How well do first-principles methods describe K2NaCo(CN)6 (P21/c)?

Volume: calculated: r²SCAN 16.8 Å³/atom | expt.: 17.07 Å³/atom (296 K, diffraction)